DFT results

With DFT-PBEsol, we obtain for NbIr3 [Pm-3m] (on the lattice of ZrIr3) a DOS near EF (about ±0.2 eV) of 0.428 states/eV per atom and an average electron speed at the Fermi level of 5.626 10⁵ m/s.

Experiment gives Fe3Pt (Pm-3m) an ordered moment of 2.7 μB (for Fe). Calculations on L12 Fe3Pt [Pm-3m] with DFT-PBEsol yield a DOS near EF (about ±0.2 eV) of 1.151 states/eV per atom, an average electron speed at the Fermi level of 3.164 10⁵ m/s, a degree of spin polarisation around EF of -40.61 % and a highest spin moment of any atom of 2.604 μB.

Calculations on PbBi [P-6m2] with DFT-PBE yield a DOS near EF (about ±0.2 eV) of 0.599 states/eV per atom and an average electron speed at the Fermi level of 10.73 10⁵ m/s.

Calculations on Ag2NiSn [Pm] (+2.25% biaxial strain in the (001) plane, other dimensions held) with DFT-PBEsol yield a DOS near EF (about ±0.2 eV) of 0.453 states/eV per atom, an energy difference ΔE with respect to the unstrained lattice of 12.16 meV atom⁻¹ and an average in-plane stress (σxx + σyy)/2 (tensile > 0) of 4.981 GPa.

Calculations on a 2D sheet of CuGeO2 with DFT (LDA) (remark: doubtful) yield a DOS near EF (about ±0.2 eV) of 0.215 states/eV per atom.

Calculations on TiTaVSi6 [P2] with DFT-PBE yield a DOS near EF (about ±0.2 eV) of 0.299 states/eV per atom.

Calculations on BaMoSb2 [I4/mmm] with RPBE (remark: doubtful) yield a DOS near EF (about ±0.2 eV) of 0.581 states/eV per atom.

With DFT (LDA), we obtain for Ag3Cu3Sn2 [R-3m] a DOS near EF (about ±0.2 eV) of 0.246 states/eV per atom.

With DFT-PBE, we obtain for VSe [P63mc] a DOS near EF (about ±0.2 eV) of 0.656 states/eV per atom, an average electron speed at the Fermi level of 2.787 10⁵ m/s, a degree of spin polarisation around EF of 88.29 % and a highest spin moment of any atom of 2.416 μB.

Calculations on Sr2NbPbO6 [P4/mmm] with LAK yield a DOS near EF (about ±0.2 eV) of 0.085 states/eV per atom.

Calculations on BaSrFeBiO6 [F-43m] (+1.2% biaxial strain in the (001) plane) with DFT-PBEsol (remark: not the ground state; doubtful) yield a DOS near EF (about ±0.2 eV) of 0.121 states/eV per atom and a degree of spin polarisation around EF of -76.97 %.

With DFT-r2SCAN, we obtain for HfTaO4 [R-3m] a DOS near EF (about ±0.2 eV) of 0.891 states/eV per atom.

Calculations on CsCl-type LiAg [Pm-3m] with WC yield a DOS near EF (about ±0.2 eV) of 0.296 states/eV per atom and an average electron speed at the Fermi level of 10.18 10⁵ m/s.

With SCAN, we obtain for Ni3Pt [P-6m2] a DOS near EF (about ±0.2 eV) of 0.762 states/eV per atom, an average electron speed at the Fermi level of 3.756 10⁵ m/s, a degree of spin polarisation around EF of -56.06 % and a highest spin moment of any atom of 1.054 μB.

Calculations on BaSrRu2O6 [Amm2] (+0.5% biaxial strain in the (010) plane) with DFT-PBE yield a DOS near EF (about ±0.2 eV) of 0.680 states/eV per atom, an energy difference ΔE with respect to the unstrained lattice of 0.747 meV atom⁻¹ and an average in-plane stress (σxx + σyy)/2 (tensile > 0) of 1.675 GPa.

Calculations on NbSnS2Se2 [P3m1] with r2SCAN+D3(BJ) yield a DOS near EF (about ±0.2 eV) of 0.395 states/eV per atom.

Calculations on InBAs2 [R3m] with DFT-PBEsol yield a DOS near EF (about ±0.2 eV) of 0.134 states/eV per atom.

With DFT-r2SCAN, we obtain for HfNbC2 [P4/mmm] (+1.6% biaxial strain in the (100) plane) a DOS near EF (about ±0.2 eV) of 0.291 states/eV per atom, an average electron speed at the Fermi level of 7.310 10⁵ m/s, an energy difference ΔE with respect to the unstrained lattice of 11.43 meV atom⁻¹ and an average in-plane stress (σxx + σyy)/2 (tensile > 0) of 9.517 GPa.

With DFT-PBE, we obtain for Ta2WMoC4 [Amm2] (-3% biaxial strain in the (010) plane) a DOS near EF (about ±0.2 eV) of 0.606 states/eV per atom.

With r2SCAN+rVV10, we obtain for GeSiBi2Cl2 [Pmm2] (remark: doubtful) a DOS near EF (about ±0.2 eV) of 0.301 states/eV per atom.

Calculations on SrRu2ZrO6 [R32] (on the lattice of SrFe2ZrO6) with DFT-PBEsol yield a DOS near EF (about ±0.2 eV) of 0.656 states/eV per atom, a degree of spin polarisation around EF of -18.37 % and a highest spin moment of any atom of 0.333 μB.

Calculations on CsCl-type LaIn [Pm-3m] with DFT-PBEsol yield a DOS near EF (about ±0.2 eV) of 0.585 states/eV per atom, an average electron speed at the Fermi level of 3.322 10⁵ m/s, a Voigt–Reuss–Hill shear modulus of 22.08 GPa, a Young's modulus (Voigt–Reuss–Hill average) of 58.37 GPa, a C11 of 65.79 GPa and a C12 of 48.83 GPa.

With DFT (LDA), we obtain for PdTl2Si2 [P-3m1] a DOS near EF (about ±0.2 eV) of 0.348 states/eV per atom.

Calculations on ScNbMo2Fe2 [Imm2] with PW91 yield a DOS near EF (about ±0.2 eV) of 1.097 states/eV per atom.

Calculations on rocksalt HfN [Fm-3m] (-2% uniaxial strain along [001]) with DFT (LDA) yield a DOS near EF (about ±0.2 eV) of 0.300 states/eV per atom and an average electron speed at the Fermi level of 10.92 10⁵ m/s.

Calculations on Bi2SbGaTe6 [Cm] (+1% biaxial strain in the (100) plane) with rev-vdW-DF2 (remark: doubtful) yield a DOS near EF (about ±0.2 eV) of 0.147 states/eV per atom.

Calculations on A7 Sb (+1.2% biaxial strain in the (0001) plane) with DFT-PBE (remark: doubtful: the k-mesh, or the interpolation on it, may be too coarse) yield a DOS near EF (about ±0.2 eV) of 0.080 states/eV per atom.

Calculations on La2PtAlSn2 [Imm2] (+0.8% biaxial strain in the (001) plane) with rev-vdW-DF2 yield a DOS near EF (about ±0.2 eV) of 0.676 states/eV per atom, an energy difference ΔE with respect to the unstrained lattice of 1.174 meV atom⁻¹ and an average in-plane stress (σxx + σyy)/2 (tensile > 0) of 0.837 GPa.

Calculations on WMo6 [R-3] (-3% biaxial strain in the (0001) plane, other dimensions held) with DFT-PBEsol yield a DOS near EF (about ±0.2 eV) of 0.586 states/eV per atom, an energy difference ΔE with respect to the unstrained lattice of 61.60 meV atom⁻¹ and an average in-plane stress (σxx + σyy)/2 (tensile > 0) of -22.43 GPa.

Calculations on CSi7 [Pm] (-3% uniaxial strain along [100]) with DFT-PBEsol yield a DOS near EF (about ±0.2 eV) of 0.090 states/eV per atom.

With DFT-PBE, we obtain for TiCrN2 [P3m1] a DOS near EF (about ±0.2 eV) of 0.668 states/eV per atom, an average electron speed at the Fermi level of 3.348 10⁵ m/s, a degree of spin polarisation around EF of -18.25 % and a highest spin moment of any atom of 2.115 μB.

Calculations on LaCuAl3 [I4mm] with rev-vdW-DF2 yield a DOS near EF (about ±0.2 eV) of 0.288 states/eV per atom.